{"formula": "hafnium mononitride(10-10) surface", "sg": "P6_3/mmc, #194", "case": "8.1 Å thick", "xc": "DFT (PBE)", "vacuum work function [eV]": 3.13, "measured": "HfN (Fm-3m): work function 3.7 eV"}
{"formula": "B2 FeRh", "sg": "Pm-3m", "case": "(110) surface, 6.4 Å film", "xc": "DFT (PBEsol)", "vacuum work function [eV]": 4.93}
{"formula": "InGaO3", "sg": "R3c, #161", "xc": "HSE06@PBE", "computed bandgap [eV]": 3.36, "measured": "InGaO3 (β-Ga2O3 type, C2/m): band gap 3.3 eV (approximate)"}
{"formula": "PdHfO3", "sg": "R-3", "xc": "DFT (r2SCAN)", "remark": "doubtful: the cell's symmetry or starting geometry may have kept it from a lower structure", "computed bandgap [eV]": 0.00}
{"formula": "Cu4Mn2SiGeS8", "sg": "Pm", "xc": "HSEsol", "total magnetic moment per atom [μ_B/atom]": 0.62}
{"formula": "IrPtGeSi(0 1 0) surface", "sg": "Pmc2_1, #26", "case": "18.2 Å thick", "xc": "DFT (PBEsol)", "average distance from each atom to its closest neighbor [angstrom]": 2.418, "vertical distance between the film's topmost and bottommost nuclei [angstrom]": 16.96, "minimum interatomic distance [angstrom]": 2.308}
{"formula": "MgZn2CdO4", "sg": "Pm, #6", "xc": "DFT (r2SCAN)", "Zn–neighbour distance averaged over the 4 closest atoms [angstrom]": 1.999, "Cd–neighbour distance averaged over the 4 closest atoms [angstrom]": 2.175}
{"formula": "barium antimonate", "sg": "P-31m, #162", "xc": "MACE-MPA-0 (machine-learned potential)", "E_f [eV atom⁻¹]": -2.09}
{"formula": "niobium phosphide", "sg": "I4_1md, #109", "case": "Sn_P, 1 of 18 replaced", "xc": "SevenNet-0 (machine-learned potential)", "substitution energy [eV]": 2.53}
{"formula": "cubic strontium titanium oxide", "sg": "Pm-3m, #221", "case": "Sn_Ti, 1 of 8 replaced", "xc": "r2SCAN+rVV10", "substitution energy [eV]": 5.08}
{"formula": "Fe2ZrSi2", "sg": "I4/mmm", "case": "(100) surface, 7.6 Å film", "xc": "DFT-LDA", "remark": "doubtful: it includes the strain energy of another functional's geometry", "surface formation energy [J/m^2]": 3.11}
{"formula": "Cd5HgS3Te3", "sg": "P3m1, #156", "case": "Sb_Te (site 2 of 3), 1 of 9 replaced", "xc": "DFT (PBEsol)", "a-axis lattice constant [angstrom]": 4.324, "unit-cell edge length c [angstrom]": 21.59, "average distance from the impurity site to the 4 nearest atoms [angstrom]": 2.731, "relative variation of the volume per atom [%]": -0.217}
{"formula": "tungstenite (tungsten disulphide)", "sg": "P6_3/mmc, #194", "case": "two-dimensional (2D) nanosheet, N = 2 layers", "xc": "DFT (r2SCAN)", "CBM depth below vacuum [eV]": 3.96, "measured": "WS2 (R3m): electron affinity 3.62 eV (film, 1 layer, inverse photoemission with UPS)"}
{"formula": "TaVO5", "sg": "Pnma", "case": "Zr substituting for Ta, 1 in 4", "xc": "hybrid DFT (HSE06)", "computed largest energy gap near the Fermi level [eV]": 2.164, "computed occupied-unoccupied gap [eV]": 0.000, "highest spin magnetic moment among all atomic sites [μ_B]": 0.241}
{"formula": "HfTi3O8", "sg": "Cmmm, #65", "xc": "DFT (PBEsol)", "a-axis lattice constant [angstrom]": 6.552, "cell parameter along the b axis [angstrom]": 6.597, "unit-cell edge length c [angstrom]": 6.031}
{"formula": "HfWC", "case": "thin (11-20)-oriented layer, approx. thickness 8 Å, Ta instead of the outermost Hf", "xc": "DFT (PBE)", "vacuum work function [eV]": 3.84}
{"formula": "2H-tantalum(IV) sulfide", "case": "two-dimensional (2D) nanosheet, N = 4 layers", "xc": "PBE+D3(BJ)", "vacuum work function [eV]": 5.94, "measured": "TaS2 (P63/mmc): work function 5.6 eV"}
{"formula": "Zr2S2SeTe", "sg": "P3m1", "case": "neutral Se-on-Te antisite, 24-atom cell, from the pure elements", "xc": "DFT (PBEsol)", "remark": "doubtful: it includes the strain energy of another functional's geometry", "formation energy E_f [eV]": -0.80}
{"formula": "2H-vanadium disulfide", "case": "two-dimensional (2D) nanosheet, N = 3 layers", "xc": "PBE+D3(BJ)", "total magnetic moment per atom [μ_B/atom]": 0.29}
{"formula": "theta-aluminium oxide(1 0 0) surface", "case": "5.8 Å thick", "xc": "DFT (PBEsol)", "surface formation energy [J/m^2]": 0.72, "measured": "Al2O3 (phase not stated): mean surface energy 0.905 J/m² (face)"}
{"formula": "B1 zirconium monocarbide(1 1 0) surface", "case": "9.9 Å thick", "xc": "PW91", "vacuum work function [eV]": 3.27, "measured": "ZrC (Fm-3m): work function 3.5 eV"}
{"formula": "zinc-blende aluminium phosphide(1 1 0) surface", "case": "3.9 Å thick", "xc": "DFT-LDA", "surface formation energy [J/m^2]": 0.89}
{"formula": "chalcopyrite copper indium diselenide(1 1 0) surface", "case": "8.2 Å thick", "xc": "PBE+D3", "ionization potential [eV]": 4.99, "measured": "CuInSe2 (I-42d): ionisation energy 5.65 eV (single crystal, (011) face, photoelectron spectroscopy)"}
{"formula": "MgZnTe2", "sg": "P-4m2, #115", "case": "Cl_Te, 1 of 16 replaced", "xc": "PBE+D3", "remark": "doubtful: it includes the strain energy of another functional's geometry", "substitution energy [eV]": 0.39}
{"formula": "NbTi3O8", "sg": "C2/m, #12", "xc": "DFT-LDA", "remark": "doubtful", "DOS within ~0.4 eV of EF [states/eV per atom]": 0.352}
{"formula": "α-tungsten carbide", "case": "V_W[0], 36-atom simulation cell", "xc": "DFT (PBEsol)", "DOS within ~0.4 eV of EF [states/eV per atom]": 0.257}
{"formula": "Cd10SSe9", "sg": "P1, #1", "case": "Se_i[0], 40-atom simulation cell", "xc": "rev-vdW-DF2", "computed largest energy gap near the Fermi level [eV]": 0.289, "computed occupied-unoccupied gap [eV]": 0.289}
{"formula": "tungsten phosphide", "sg": "P-6m2, #187", "xc": "WC", "DOS within ~0.4 eV of EF [states/eV per atom]": 0.382}
{"formula": "Cs4MnCoS4", "sg": "I222", "xc": "MACE-MPA-0 (machine-learned potential)", "volume [Å³/atom]": 33.2}
{"formula": "CdHg3Se2Te2", "sg": "Cmm2, #35", "xc": "DFT-LDA", "E_f [eV atom⁻¹]": -0.23}
{"formula": "LaScBi2Al4O12", "sg": "P-42m", "xc": "DFT-LDA", "computed bandgap [eV]": 2.33}
{"formula": "AuCu3Sn4", "sg": "C2/m, #12", "xc": "DFT-LDA", "DOS within ~0.4 eV of EF [states/eV per atom]": 0.332}